DFT results

Crystal, Space group, System, Functional, Remark, Atomic volume [Å³ per atom], experimental value
ZrW2N3, "Immm, No. 71", -, WC, -, 10.7, -
Cs2LiInI6, P4/mmm, -, PBEsol, -, 41.0, -
Ga3P2Sb, "P3m1, No. 156", -, revPBE+D3(BJ), -, 23.0, -
HfO2, Pca21, -, PET-OMAD-S (machine-learned potential), -, 10.9, HfO2 (P21/c): volume 11.53 Å³/atom (diffraction)
In2AlAsSb2, "Imm2, No. 44", at 3 GPa, PBE, -, 29.9, -
ZrTiCrC, "P-6m2, No. 187", -, PET-OMat-S (machine-learned potential), -, 14.5, -
rutile SnO2, -, +2% biaxial strain in the (001) plane, SevenNet-l3i5 (machine-learned potential), -, 12.9, unstrained SnO2 (P42/mnm): volume 11.91 Å³/atom (diffraction)
A-type Lu2O3, "P-3m1, No. 164", -, SCAN, -, 12.6, Lu2O3 (I213): volume 13.94 Å³/atom (diffraction)
Pd, "Fm-3m, No. 225", -, MACE-MPA-0 (machine-learned potential), -, 15.5, volume 14.71 Å³/atom (diffraction)
HfV2O6, "C222, No. 21", -, SevenNet-l3i5 (machine-learned potential), -, 21.1, -
ReCoP, "Pnma, No. 62", -, CHGNet 0.3.0 (machine-learned potential), doubtful: it relaxed to a cell whose proportions differ from the given one's by over 8%, 12.2, -
HfWO5, "I4mm, No. 107", at 5 GPa, PBE, -, 18.8, -
Au2O3Br, R-3m, -, SevenNet-0 (machine-learned potential), -, 16.7, -
TaNbCN, "R-3m, No. 166", R-3m order with 25% unlike pairs, PBEsol, -, 10.8, -
LuTaO4, Cmmm, -, WC, -, 12.8, LuTaO4 (P2/c): volume 11.92 Å³/atom (diffraction)
GeSiO4, "Cmmm, No. 65", +2.4% uniaxial strain along [001], PET-OMAD-S+D3(BJ) (machine-learned potential), -, 8.6, -